First-principles data

With DFT (r2SCAN), we obtain for CaLa (Pm-3m, No. 221) a bulk modulus of 23 GPa.
Calculations on magnesium titanate (C2/m, No. 12) with SevenNet-l3i5+D3(BJ) (machine-learned potential) yield a bulk modulus of 154 GPa. In the lab, MgTiO3 (R-3) shows a bulk modulus of 161 GPa (single crystal, high-pressure single-crystal X-ray diffraction).
Calculations on PbSb2O6 (P-31m) with DFT (PBE) yield a bulk modulus of 90 GPa.
With PET-OMat-S (machine-learned potential), we obtain for HfZrSi2 (Pmc21) a bulk modulus of 144 GPa.
Calculations on Cd3SSeTe (P3m1, No. 156) with DFT (PBE) yield a bulk modulus of 43 GPa.
With PET-OMat-S (machine-learned potential), we obtain for AlGaN2 (R-3m) a bulk modulus of 214 GPa.
With DFT (PBEsol), we obtain for Sn2GeSeTe2 (P3m1, No. 156) a bulk modulus of 43 GPa.
With MACE-MPA-0+D3(BJ) (machine-learned potential), we obtain for Sc2InGaO6 (R3, No. 146) a bulk modulus of 169 GPa.
Calculations on ZnCdO2 (P-4m2, No. 115) with MACE-MPA-0 (machine-learned potential) yield a bulk modulus of 109 GPa.
With DFT (PBE), we obtain for CoPtSi2 (Pmc2_1, No. 26) a bulk modulus of 187 GPa.
With PET-OMat-S (machine-learned potential), we obtain for Sn5Si4Ge (R3m, No. 160) a bulk modulus of 47 GPa.
Calculations on Si2GeC (I2_12_12_1, No. 24) with PET-OMat-S (machine-learned potential) yield a bulk modulus of 122 GPa.